Experiment gives RhO2 (P42/mnm) a resistivity of 80 μΩ cm (film, 295 K). Calculations on RhO2 [P42/mnm] (on the lattice of IrO2) with PBEsol yield an electrical resistivity at 300 K of 11.0 μΩ-cm.